Computed values

Formula, Space group, Case, Method, Remark, Result, experiment
3R-MoS2, #160, +2.4% strain applied along the [11-20] axis, PET-OMat-S+D3(BJ) (machine-learned potential), without LO-TO splitting, maximum zone-center phonon frequency (no LO-TO splitting) 449 cm^-1, "unstrained MoS2 (P63/mmc): highest zone-centre phonon = 470 cm⁻¹ (300 K, infrared reflectivity)"
trigonal ordered Mg0.5Zn0.5Te, #156, +1% isotropic strain within the (0001) plane, PBE+D3(BJ), -, E_strained − E_unstrained 1.436 meV/atom; direction-averaged in-plane stress σip (positive for tension) 0.761 GPa, -
Fe2RhNi5, Pmmm, -, DFT-PBE, -, total magnetic moment per atom 1.24 μ_B/atom, -
tetragonal AlPO4, #82, -2% isotropic strain within the (001) plane, PET-MAD-S 1.6 (machine-learned potential), -, E_strained − E_unstrained 1.088 meV/atom; direction-averaged in-plane stress σip (positive for tension) -0.245 GPa, -